Simulation summary

With revPBE, we obtain for cubic HgTe [F-43m] (remark: without LO-TO splitting) a highest zone-center phonon frequency of 89 cm-1. When HgTe (zinc blende, F-43m) is measured, the highest zone-centre phonon is 116 cm⁻¹ (film, 1.5 K, resonant Raman scattering). Calculations on B20 CoSi with DFT-PBEsol yield an isotropic shear modulus of 128 GPa, an isotropic Young's modulus of 326 GPa, an isotropic Poisson's ratio of 0.275, an elastic constant C11 of 407 GPa, an elastic constant C12 of 160 GPa and an elastic constant C13 of 160 GPa. Experiment gives it a C11 of 345.3 GPa (single crystal, 300 K) and a C12 of 131.3 GPa (single crystal, 300 K). With r2SCANh, we obtain for rhombohedral Cr$_2$(SO$_4$)$_3$ [R-3] a calculated band gap of 4.3 eV. Calculations on monoclinic Tl$_2$Te [C2/c] with r2SCAN+rVV10 yield a formation energy of -0.3 eV/atom. Measurements on it find a formation enthalpy of -92 kJ/mol (298 K).